Within GGA-PBEsol, tetragonal MgCd (P4/mmm) is found to have a bulk modulus of 49 GPa. Within r²SCAN, trigonal TiW$_{2}$C$_{3}$ (P$\bar{3}$m1) is found to have a bulk modulus of 339 GPa. orthorhombic Zn$_{2}$TiO$_{4}$ (Imma) was studied in r2SCANh, where its formation energy equals -2.4 eV per atom. In the lab, Zn2TiO4 (alloy, Fd-3m) shows a formation enthalpy of -1652 kJ/mol (298.15 K, critical compilation of thermochemical measurements). monoclinic CsMnGaF$_{7}$ (C2) was studied in r2SCAN+U, where its volume equals 15 Å³ per atom. Within r²SCAN, the (103) facet of tetragonal BeCdSi$_{2}$P$_{4}$ (I$\bar{4}$) (remark: may be polar) is found to have a surface energy of 1.0 J/m². Within r2SCAN+rVV10, AgCuHgSiTe4 (I-4) is found to have a shear modulus of 18 GPa and a Young's modulus of 49 GPa. rhombohedral Mg$_{5}$Sn$_{3}$(CN$_{2}$)$_{2}$N$_{6}$ (R$\bar{3}$m) was studied in HSE, where its calculated band gap equals 3.4 eV. Within r2SCAN+U, monoclinic Bi$_{3}$Ni$_{2}$TaO$_{9}$ (P2$_{1}$/c) is found to have a formation energy of -1.8 eV per atom.